First-principles data

Q: What does DFT (PBE) give for AgNaHI (P4mm) (remark: doubtful: the gap is so narrow that the bands may be crossed or inverted)?
A: The calculated minimum direct band gap is 1.447 eV.

Task: estimate the PW91 result for ordered GaP0.5As0.5 (P-4m2) (+0.5% equibiaxial strain in (100)).
Answer: calculated minimum direct band gap 0.629 eV
Measurements on GaP0.5As0.5 (alloy, F-43m) find a smallest direct gap of 2.04 eV (polycrystal, 1e+17 carriers per cm³, 300 K, electroreflectance).

Task: estimate the DFT (PBE) result for sodium yttrium fluoride (NaYF4) (R-3m).
Answer: calculated minimum direct band gap 6.746 eV

Q: What does DFT (PBEsol) give for wurtzite magnesium telluride (+2.4% equibiaxial strain in (0001))?
A: The calculated minimum direct band gap is 2.104 eV.
In the lab, unstrained MgTe (β, wurtzite, P63mc) shows a band gap of 3.49 eV (direct).

Task: estimate the HSE06 hybrid DFT result for HfSSe (P3m1).
Answer: calculated minimum direct band gap 2.423 eV

Task: estimate the HSEsol result for KYOS (Pmm2).
Answer: calculated minimum direct band gap 2.550 eV

Q: What does HSE06@PBE give for wurtzite cadmium telluride (ε_biax = +1.6% in the (0001) plane, all other strains zero)?
A: The calculated minimum direct band gap is 1.445 eV.
Experimentally, CdTe (P63mc) has a band gap of 1.47 eV (film, UV-Vis absorption).

Q: What does PBE0@PBE give for LiAlSn2As4 (I-4) (P = 3 GPa)?
A: The calculated minimum direct band gap is 1.930 eV.

Task: estimate the PBE0@PBE result for Sn2S3Se (P3m1) (+1% biaxial strain in the (0001) plane).
Answer: calculated minimum direct band gap 2.476 eV

Q: What does HSE06 hybrid DFT give for CdHgSeTe (R3m)?
A: The calculated minimum direct band gap is 0.288 eV.

Q: What does HSE06@PBE give for indium monotelluride (InTe) (R3m)?
A: The calculated minimum direct band gap is 0.662 eV.
As measured, InTe (tetragonal TlSe-type, I4/mcm) has a band gap of 0.4 eV (77 K, scanning tunnelling spectroscopy).

Q: What does HSE06@PBE give for Ba2YGaTe5 (Cmc2_1) (under uniaxial strain of -3.6% in the [001] direction)?
A: The calculated minimum direct band gap is 0.867 eV.
In experiments on unstrained Ba2YGaTe5 (Cmc21), the band gap is 1.08 eV (powder, diffuse reflectance).

Q: What does DFT (PBEsol) give for potassium bromide (KBr) (Fm-3m) (cell parameters taken from KCl)?
A: The calculated minimum direct band gap is 4.727 eV.
Experiment gives unstrained KBr (rock salt, Fm-3m) a band gap of 7.4 eV (mostly low-temperature values).

Q: What does DFT-LDA give for PTO (PbTiO3) (Amm2) (-1% equibiaxial strain in (001))?
A: The calculated minimum direct band gap is 2.570 eV.

Q: What does GFN1-xTB (tight binding) give for W3ZrS3Se5 (P3m1) (remark: doubtful: the gap is so narrow that the bands may be crossed or inverted)?
A: The calculated minimum direct band gap is 0.465 eV.

Task: estimate the PBE0@PBE result for OII-hafnia.
Answer: calculated minimum direct band gap 5.863 eV
Experimentally, HfO2 (phase not stated) has a smallest direct gap of 5.9 eV.

Q: What does HSE06@PBE give for AsSbSTe2 (R3m) (P = 3 GPa) (remark: doubtful: the step to a band edge, which was taken from another method's bands, may not hold here)?
A: The calculated minimum direct band gap is 0.199 eV.

Q: What does HSE06@PBE give for Ga3P2As (Imm2) (under uniaxial strain of +2.4% in the [001] direction, other dimensions fixed)?
A: The calculated minimum direct band gap is 1.582 eV.

Q: What does DFT (PBE) give for Al2AsPO8 (I-4) (+1.2% equibiaxial strain in (001))?
A: The calculated minimum direct band gap is 4.724 eV.

Task: estimate the HSE06 hybrid DFT result for ordered Rb0.4K0.6Cl (C2/m) (+2.4% equibiaxial strain in (010)).
Answer: calculated minimum direct band gap 6.358 eV

Q: What does mBJ give for In2GaPSb2 (Imm2) (+5.4% shear strain between [100] and [001]) (remark: doubtful: the gap is so narrow that the bands may be crossed or inverted)?
A: The calculated minimum direct band gap is 0.148 eV.

Q: What does r2SCAN+D3(BJ) give for Ga2AlSb3 (Imm2) (under uniaxial strain of +2% in the [100] direction)?
A: The calculated minimum direct band gap is 0.458 eV.

Task: estimate the PBEsol+D3(BJ) result for ordered CdS0.875Se0.125 (P3m1) (under uniaxial strain of +4.5% in the [1-100] direction, other dimensions fixed).
Answer: calculated minimum direct band gap 0.707 eV

Q: What does GW (G0W0 from PBE) give for Al3SbAs2 (I-4m2)?
A: The calculated minimum direct band gap is 1.958 eV.

Task: estimate the HSE06 hybrid DFT result for LaScO3 (P3m1).
Answer: calculated minimum direct band gap 5.352 eV
Experiment gives LaScO3 (Pnma) a band gap of 6.0 eV (onset of optical conductivity).

Q: What does revPBE give for YScIn2N4 (Cm) (-1% equibiaxial strain in (100))?
A: The calculated minimum direct band gap is 1.388 eV.

Q: What does DFT-LDA give for YSc2Al2N5 (R3m) (-1% equibiaxial strain in (0001)) (remark: doubtful: the gap is so narrow that the bands may be crossed or inverted)?
A: The calculated minimum direct band gap is 0.906 eV.

Q: What does r2SCANh give for GeCSi10 (Cm) (applied [010]–[001] shear of +1.12%)?
A: The calculated minimum direct band gap is 0.599 eV.

Q: What does HSE06@PBE give for Na3HF2 (C2/m) (under uniaxial strain of +1.6% in the [100] direction)?
A: The calculated minimum direct band gap is 5.362 eV.

Q: What does HSE03 give for CsRbPtI6 (F-43m)?
A: The calculated minimum direct band gap is 0.962 eV.

Task: estimate the HSE06@PBE result for GaAlO3 (R3m) (under uniaxial strain of -3% in the [1-100] direction, other dimensions fixed).
Answer: calculated minimum direct band gap 3.840 eV
As measured, GaAlO3 (alloy, R-3c) has a band gap of 6.45 eV (film, XPS energy-loss onset).

Task: estimate the HSE06@PBE result for HfSnSSe3 (P3m1).
Answer: calculated minimum direct band gap 1.703 eV